Calculated properties

[PET-OMat-S+D3(BJ) (machine-learned potential)] HfMnRhGe in F-43m: bulk modulus B = 202 GPa
[r2SCAN] La3In3ZrTe8 in R-3m, keeping the Y3In3ZrTe8 lattice: bulk modulus B = 30 GPa
[r2SCAN] ScNiLiAl in F-43m: bulk modulus B = 94 GPa
[MACE-MPA-0 (machine-learned potential)] Pt2CoAl4 in P4/mmm: bulk modulus B = 157 GPa
[GFN1-xTB (tight binding)] Sn6GeSi5 in P3m1: bulk modulus B = 59 GPa
[r2SCAN] Sr2ZrSnO6 in C2/m, keeping the Sr2ZrTiO6 lattice: bulk modulus B = 203 GPa
[r2SCAN] MgTiNi4 in F-43m: bulk modulus B = 172 GPa
[PET-OMAD-S (machine-learned potential)] Cs2YBiS4 in P2/m: bulk modulus B = 41 GPa
[MACE-MPA-0 (machine-learned potential)] Y4AgZn in P4/mmm: bulk modulus B = 49 GPa
[MACE-MPA-0 (machine-learned potential)] Ti3V2 in R-3m: bulk modulus B = 104 GPa
[PET-OMAD-S (machine-learned potential)] Ru4Nb3C6 in R-3m: bulk modulus B = 269 GPa
[MEAM (force field)] L12 VPd3: bulk modulus B = 221 GPa [experiment: VPd3 (I4/mmm): bulk modulus 180.3 GPa (ultrasonic sound velocities at 10 MHz)]
[MACE-MPA-0 (machine-learned potential)] Zr2PtNiGe2 in R3m: bulk modulus B = 161 GPa
[MACE-MPA-0 (machine-learned potential)] CoNi2In4 in R-3m: bulk modulus B = 72 GPa
[PET-OMat-S (machine-learned potential)] MnIrNiAl in Pmmm: bulk modulus B = 184 GPa
[PBEsol] Sc6HfZrO2 in Cm: bulk modulus B = 93 GPa